DFT results

Task: estimate the PET-OMAD-S (machine-learned potential) result for Nb2VB4 in Immm.
Answer: ΔE$_{f}$ -0.8 eV per atom

Q: What does BEEF-vdW give for rhombohedral ordered ZnSe$_{0.75}$Te$_{0.25}$ in R3m, #160?
A: The bulk modulus is 49 GPa.

Task: estimate the r²SCAN result for rhombohedral HfNa$_{2}$O$_{6}$Se in R$\bar{3}$, #148.
Answer: lowest zone-center optical phonon frequency (negative if imaginary) 78.87 cm⁻¹

Task: estimate the revTPSS result for tetragonal CuMg$_{4}$Rh in I422, #97 (+6.75% shear strain between [110] and [001]).
Answer: D(E) averaged from about 0.2 eV below to about 0.2 eV above E$_{F}$ 0.271 states/eV per atom

Task: estimate the PBEsol result for cubic Mn$_{3}$Si (trimanganese silicide) in Pm$\bar{3}$m, #221 (on the lattice of Mn3Ge).
Answer: calculated band gap 0.0 eV
As measured, unstrained Mn3Si (Fm-3m) has a band gap of 0 eV (metallic, no gap).

Q: What does PBEsol give for PtN2 in Pa-3 (+1.6% biaxial strain in the (001) plane) (remark: without LO-TO splitting)?
A: The maximum zone-center phonon frequency (no LO-TO splitting) is 890 cm⁻¹.
When unstrained PtN2 (Pa-3) is measured, the highest zone-centre phonon is 892 cm⁻¹ (Raman).

Q: What does TM give for hexagonal HfZr$_{2}$ in P6/mmm, #191 (-1.5% biaxial strain in the (0001) plane)?
A: The cell volume per atom is 22 Å³ per atom.

Q: What does r²SCAN give for In4BiSb2Se in I-42m?
A: The cell volume per atom is 36 Å³ per atom.

Task: estimate the r²SCAN result for tetragonal B$_{2}$CSe in I$\bar{4}$2d, #122.
Answer: cell volume per atom 10 Å³ per atom

Q: What does G0W0+BSE give for KNaBa2Br6 in R3 (+1.5% biaxial strain in the (0001) plane)?
A: The BSE refractive index at 589 nm is 1.739.

Q: What does vdW-DF give for Cu2MnSnSSe3 in Cm (remark: doubtful: it includes the strain energy of another functional's geometry)?
A: The ΔE$_{f}$ is -0.3 eV per atom.

Task: estimate the PBEsol result for monoclinic AsCd$_{2}$P$_{3}$Si$_{2}$ in C2, #5.
Answer: transverse sound velocity v$_{t}$ of the polycrystalline aggregate 2.972 km/s and Debye temperature (elastic) 354.8 K

Task: estimate the HSE06 result for tetragonal MgCN$_{2}$ (magnesium carbodiimide) in I$\bar{4}$m2, #119.
Answer: calculated minimum direct band gap 5.388 eV

Task: estimate the HSE06 result for VPd2Au in P4/mmm (+1.5% uniaxial strain along [100]).
Answer: cell volume per atom 15 Å³ per atom

Q: What does PBEsol give for RbSbCl3F in P1 (remark: doubtful)?
A: The harmonic mean of the directional hole effective masses is 1.861 mₑ.

Q: What does TASK give for monoclinic CaFeOTe in P2$_{1}$/m, #11?
A: The highest spin magnetic moment among all atomic sites is 3.559 Bohr magnetons.